RbBiZnF6 (space group P-31c) by r²SCAN => electron density of states mass 1.2 m_e, effective density of conduction states at 300 K 3.1e+19 per cm³, distance to the next conduction band 0.21 eV, hole mass 9.3 m_e, hole density of states mass 21 m_e, effective density of valence states at 300 K 2.5e+21 per cm³
AgCaBa (space group Pmm2) by r²SCAN => net magnetic moment 0.03 μB/atom
CuSrNaS₂ (space group P2/c) by r2SCAN shifted to the HSE06 gap => onset of direct absorption at 1 per μm 3.93 eV, calculated onset above band gap 0.53 eV, onset of direct absorption at 10 per μm 4.24 eV, direct absorption at 589 nm 0.00 per μm, efficiency of an ideal solar cell 0.5 μm thick by direct absorption 0.1 %
TiSrGeO₅ (space group P2₁/c) by r2SCAN shifted to the HSE06 gap => refractive index at long wavelengths 1.97, electronic permittivity 3.87, refractive index at 589 nm 2.02, birefringence at long wavelengths 0.150, birefringence at 589 nm 0.171, Abbe number 27
ZnSe (space group R3m) by r2SCAN shifted to the HSE06 gap => refractive index at 589 nm (across c) 2.62, refractive index at 589 nm (along c) 2.63; vs experiment: ZnSe (F-43m): refractive index = 2.6138 (polycrystal, at 600 nm, 293 K); ZnSe (phase not stated): refractive index = 2.66 (single crystal, at 550 nm, cubic)
Ga₄BaSb₂O₁₂ (space group I4/m) by r²SCAN => volume 12.1 Å³/atom
Y₅Sb₄Te (space group I4/mmm) by r2SCAN+rVV10 => volume 29.4 Å³/atom
CuPt₃Pd₂ (space group C2/c) by r²SCAN => interband ε2 (0.5 eV) 185, interband ε2 (0.75 eV) 108, interband ε2 (1 eV) 63, interband ε2 (1.25 eV) 39, interband ε2 (1.5 eV) 29, interband ε2 (2 eV) 19
AlTb₃ (space group Pm-3m) by r²SCAN => colour CIELAB (L*) 83, colour CIELAB (a*) 1, colour CIELAB (b*) 10, colour CIELAB (C*) 10
Na₄OAt₂ (space group I4/mmm) by r2SCAN shifted to the HSE06 gap with spin–orbit coupling => onset of direct absorption at 1 per μm 2.82 eV, calculated onset above band gap 0.04 eV, onset of direct absorption at 10 per μm 4.21 eV, direct absorption at 589 nm 0.00 per μm, efficiency of an ideal solar cell 0.5 μm thick by direct absorption 6.6 %
PdMgLaSi₂ (space group I-4m2) by r²SCAN => interband ε2 (3 eV) 15, interband ε2 (5 eV) 9.6
Li2SrPbO4 (space group I-42m) by r2SCAN with spin–orbit coupling => valence spin splitting 0.00 meV, conduction spin splitting 0.00 meV